Computed values

r2SCAN run on cubic CuSr2 in Fm-3m, no. 225, at the lattice parameters of Sr2Rh (remark: doubtful: the average over energy may be far from the value at the Fermi level itself, and can even change the other way) finished: average DOS within approximately ±0.2 eV of the Fermi level = 1.036 states/eV per atom
r2SCAN run on monoclinic Ru3NiZn2Ca4 in Cm, no. 8 finished: ΔH_f = -0.1 eV per atom
PBEsol run on monoclinic BeMg3O4 in Cm, no. 8 (remark: doubtful: the cell and its end members may not have kept one structure) finished: enthalpy of mixing ΔH_mix from the P63mc end members BeO and MgO = 105.2 meV per atom
MACE-MPA-0 (machine-learned potential) run on rhombohedral Ti2GeO in R3m, no. 160 (remark: doubtful: it relaxed to a cell whose proportions differ from the given one's by over 8%; without LO-TO splitting) finished: maximum zone-center phonon frequency (no LO-TO splitting) = 341 cm⁻¹
r2SCAN+D3(BJ) run on orthorhombic HRhS2 in Pmn21, no. 31 finished: lowest Γ-point phonon frequency excluding acoustic modes (imaginary reported as negative) = 98.68 cm⁻¹
PBEsol run on monoclinic Al2In2N3As in Pm, no. 6 finished: average DOS within approximately ±0.4 eV of the Fermi level = 0.141 states/eV per atom, ω_max(Γ) of the simulation cell = 621.8 cm⁻¹
PBEsol run on spinel V2CdO4 (remark: not the ground state) finished: average volume per atom = 11 Å³ per atom; vs experiment: volume 11.74 Å³/atom (diffraction)
vdW-DF-cx run on V4Al3 in I4/mmm finished: computed bandgap = 0.0 eV
PBE0 run on tetragonal niobium(III) nitride in I41md, no. 109 finished: computed minimum vertical band gap = 1.799 eV
PBEsol run on monoclinic PdMnSr4O6 in C2/m, no. 12 finished: bulk modulus K = 107 GPa
LDA run on Ti2PtNiAl2 in P-6m2 finished: ΔH_f = -0.7 eV per atom
MACE-MPA-0 (machine-learned potential) run on LaTi2PdRh in I4mm finished: lowest Γ-point phonon frequency excluding acoustic modes (imaginary reported as negative) = 80.93 cm⁻¹
B3LYP run on trigonal Al3Cu3SeS5 in P31m, no. 157 finished: computed bandgap = 1.1 eV
r2SCAN run on CuAgZnSiTe4 in I-4 finished: electron effective mass m* = 0.08 m_e
HSE06 run on tetragonal AlAgZr2 in P4/mmm, no. 123 finished: computed bandgap = 0.0 eV
mTASK run on tetragonal Sn2CaS3 in I4/mmm, no. 139 finished: orientationally averaged effective hole mass (harmonic average) = 0.108 m_e, median of the optical transition energies = 3.187 eV